[PBE] YLaCl6 in P-6: atomic volume = 25.8 Å^3/atom
[rev-vdW-DF2] Pt4SSe7 in Pm: atomic volume = 20.3 Å^3/atom
[PBEsol+D3(BJ)] AlInGa4Se3S3 in Cm (remark: doubtful: it includes the strain energy of another functional's geometry): energy of mixing ΔE_mix (reference states: In2Ga4Se3S3 and Al2Ga4Se3S3, both in space group Cm) = 1.714 meV/atom
[PBEsol] Sn in Imma, (100) face, t_film = 14.4 Å: vacuum work function = 4.01 eV; vs experiment: Sn (I41/amd): work function = 4.4 eV ((100) face)
[PBE] L10 NiFe in P4/mmm, (110) surface, 10.5 Å film: net spin moment = 1.68 μB per atom
[PBE+D3] orthorhombic MgGeN2 in Pna21, (100) face, t_film = 5.5 Å: computed E_g (direct) = 1.623 eV; vs experiment: MgGeN2 (Pna21): band gap = 4.28 eV (film, optical transmittance)
[LDA] WNbSe4 in Cm, atomically thin sheet, 1-layer slab: vacuum work function = 5.62 eV
[LDA] MgGeSi2O6 in R3, sheet, 2 layers: orientationally averaged effective hole mass (harmonic average) = 6.121 m_0
[WC] bcc Fe, (001) face, t_film = 8.5 Å (remark: doubtful: it includes the strain energy of another functional's geometry): surface energy σ = 3.08 J m-2; vs experiment: Fe (δ, Im-3m): mean surface energy = 2.22 J/m² (high temperature, near melting point)
[PBE] ZnCdTe2 in R3m: heat of formation = -0.44 eV/atom
[PBEsol] Al5Cu3Ru2 in C2/m, Al-site Ge (next to 6 Al, 4 Cu and 4 Ru), 20% Ge doping: N(E) within ~0.4 eV of E_F = 0.294 states/eV per atom
[PBE+D3(BJ)] MoSeTe in P21/m, atomically thin sheet, 2 ML: mean NN distance = 2.603 Å, out-of-plane distance between the outermost atoms = 10.33 Å, average interlayer spacing = 6.600 Å